Crystal	Symmetry	Case	experiment	Method	Formation energy [eV/atom]
Li2ZnS2	P-4m2	no spin	-	r2SCAN meta-GGA	-1.20
β-Nb2N	-	-	formation enthalpy = -255.6 kJ/mol (298.15 K, combustion bomb calorimetry)	r2SCAN meta-GGA	-1.05
ScCr2Co	P4mm, No. 99	-	-	r2SCAN meta-GGA	-0.07
Ir2O3F	P-1	-	-	r2SCAN meta-GGA	-0.99
Fe2PdAg	P4/nmm	-	-	r2SCAN meta-GGA	-0.07
FeGaO3	C2/m	-	-	r2SCAN+U	-1.91
CaFeIn	Pnma	-	-	r2SCAN meta-GGA	-0.03
ZrSnW2N6	P3, No. 143	-	-	r2SCAN+rVV10	-0.69